Calculated properties

Within DFT-PBEsol, GeIn₂S₄ (space group I4̄m2) is found to have a DOS within ~0.2 eV of EF of 0.170 states/eV per atom.
CdMg₃RbP₃ (space group Pmm2) (on the lattice of CsMg3CdP3) was studied in DFT-PBEsol (remark: doubtful), where its hole effective mass mh* harmonically averaged over directions equals 0.878 m_e.
In the lab, YSi2 (P6/mmm) shows a volume of 17.71 Å³/atom (diffraction). Within DFT-PBEsol, hexagonal YSi₂ is found to have a volume per atom of 18.6 Å³/atom.
MoZr₂Ge₂ (space group P4/mbm) (+1% biaxial strain in the (100) plane) was studied in DFT (r2SCAN) (remark: doubtful: the k-mesh, or the interpolation on it, may be too coarse), where its DOS within ~0.2 eV of EF equals 0.269 states/eV per atom.
Within DFT (LDA), Tl2LiAlH6 (space group Fm-3m) is found to have a bulk modulus K of 43 GPa.
NiIrMo₂Si₂ (space group F4̄3m) (at 2 GPa) was studied in vdW-DF, where its calculated VBM–CBM gap equals 0.00 eV.
SnClF₃ (space group Cmcm) (at 3 GPa) was studied in rVV10, where its hole effective mass mh* harmonically averaged over directions equals 3.257 m_e.
Within rSCAN, Mg₄PbP₂Bi₂ (space group P4/mmm) is found to have a volume per atom of 27.7 Å³/atom.
BeZnSi2P4 (space group Ama2) was studied in hybrid DFT (HSE06), where its calculated VBM–CBM gap equals 0.49 eV.
Within hybrid DFT (HSE06), WTa₃C₄ (space group Pm3̄m) is found to have a DOS within ~0.2 eV of EF of 0.281 states/eV per atom.
Within WC, PbGeAs₂ (space group I4̄2d) (on the lattice of CdGeAs2) is found to have a DOS within ~0.2 eV of EF of 0.449 states/eV per atom.
Within PET-OMAD-S (machine-learned potential), Al₄CuIr₂ (space group R3̄m) (+1.5% biaxial strain in the (0001) plane) is found to have a volume per atom of 14.8 Å³/atom.
Within PET-MAD-S 1.6 (machine-learned potential), SrGeBr6 (space group Fm-3m) is found to have a heat of formation of -1.14 eV per atom.
Within hybrid DFT (HSE06), Tl₃SbF₆ (space group R3) is found to have a density ρ of 6.628 g/cm³, a mean nearest-neighbor separation of 2.329 Å, an a-axis lattice constant of 6.852 Å, a unit-cell edge length c of 15.69 Å and a mean Tl-site bond distance (CN = 6) of 2.844 Å.
Within DFT (r2SCAN), Mg7Sn (space group P-6m2) (remark: doubtful) is found to have a DOS within ~0.2 eV of EF of 0.454 states/eV per atom.
Within r2SCAN+D3(BJ), AlGa₃PAs₃ (space group P3m1) (+2% biaxial strain in the (10-10) plane, other dimensions held) is found to have a me* of 0.08 m_e.